DFT results

According to r2SCAN, orthorhombic Y2Ni5Si3 [Ibam, No. 72] (remark: the magnetic order is undecided) has a magnetic moment of 0.00 μB per atom. At the r2SCAN level, the (310) surface of tetragonal PtSnO4 [I41md, No. 109] (remark: may be polar) shows a γ_surf of 1.78 J/m^2. As measured, PbS (Fm-3m) has a formation enthalpy of -100.4 kJ/mol (298 K). According to r²SCAN+rVV10, galena (PbS) [Fm-3m, No. 225] has a formation energy of -0.67 eV per atom. When CaCu3Mn4O12 (Im-3) is measured, the volume is 9.49 Å³/atom (diffraction). At the r2SCAN level, quadruple perovskite CaCu3Mn4O12 [Im-3, No. 204] shows an average volume per atom of 9.3 Å³ per atom. According to r2SCAN, orthorhombic VCoAs [Pnma, No. 62] has a G-modulus of 107 GPa and a Young's modulus (Y) of 266 GPa. According to r²SCAN, from the Fermi surface, MnCuAl2 [P4/mmm] has a mean free-carrier plasma frequency ω_pl of 4.63 eV. At the r2SCAN level, triclinic AgAl7W12O48 [P1, No. 1] shows a formation energy of -2.45 eV per atom. According to r2SCAN, the (100) surface of tetragonal LiYSc2Te4 [I4/mmm, No. 139] (remark: on (100), N next to Sc, H to Li and Sc) has a DFT-r2SCAN energy of side-by-side NH3 dissociation products of -0.09 eV. According to r2SCAN, Cd2Sn2AsP3 [C2] has a formation energy of -0.18 eV per atom. At the r2SCAN level, the (301) surface of tetragonal Rb2SeCl4 [I4/mmm, No. 139] shows a γ_surf of 0.15 J/m^2. According to r2SCAN, cubic La32ON31 [Pm-3m, No. 221] (spin polarisation off) has a formation energy of -1.59 eV per atom. At the r²SCAN+rVV10 level, Ba2F5 [Ibam] shows an average volume per atom of 16.6 Å³ per atom. According to HSE06, tetragonal Ag2BeSnS4 [I-4, No. 82] has a valence band complexity factor N_v*K* from HSE06 of 2.1, a hole mass m_h along the lowest-mass direction with the HSE06 hybrid functional of 1.10 m_e, a HSE06-calculated hole mass m_h along the highest-mass direction of 1.27 m_e, a smallest HSE06-calculated vertical energy distance from the hole band to the next band near the VB edge of 0.17 eV, an assured valence-band Fermi surface complexity factor N_v*K* from HSE06 of 1.7 and an assured valence-band density of states effective mass at the HSE06 level of 1.54 m_e. At the r²SCAN+D4 level, the (01-13) surface of 1T-SiTe2 [P-3m1, No. 164] shows a γ_surf of 0.14 J/m^2. At the r²SCANh level, triclinic Ca16HfGe15O48 [P-1, No. 2] shows a formation energy of -2.55 eV per atom. At the r2SCAN level, trigonal Fe3AlSi2 [P-3m1, No. 164] (slab: large) shows a hydrogen adsorption energy calculated with the r²SCAN functional of -0.747 eV, a r2SCAN E_ad(CO) of -2.40 eV and an E_ads(H) − E_ads(CO) (r²SCAN) of 1.65 eV. At the HSE06 level, orthorhombic Bi2TiO5 [Cmc21, No. 36] shows a calculated E_g of 3.92 eV. According to phonons alone in r²SCAN, at 300 K, orthorhombic Ta2NiRh5 [Pbam, No. 55] has a r2SCAN electron mean free path at 300 K of 8.6 nm. According to the study of adsorption in HSE06+D4 (starting from r²SCAN's structures), the (010) surface of orthorhombic Cu2GeSe3 has an E_ads(O) from HSE06+D4 of 2.40 eV. According to HSE06, monoclinic HgZn2Te3 [Cc, No. 9] has a calculated E_g of 1.33 eV. According to r2SCAN, rhombohedral Y2CoNi5 [R3m, No. 160] (remark: the magnetic order is undecided) has a magnetic moment of 0.29 μB per atom. According to r2SCAN, hexagonal UCoSn [P-62m, No. 189] has a G-modulus of 57 GPa and a Young's modulus (Y) of 146 GPa. According to r2SCAN, trigonal Cs2Ga2Sb2O7 [P-3m1, No. 164] has a G-modulus of 20 GPa and a Young's modulus (Y) of 53 GPa. At the HSE06 level, monoclinic K4(CO3)2·3H2O [C2/c, No. 15] shows a calculated minimum direct band gap of 6.13 eV.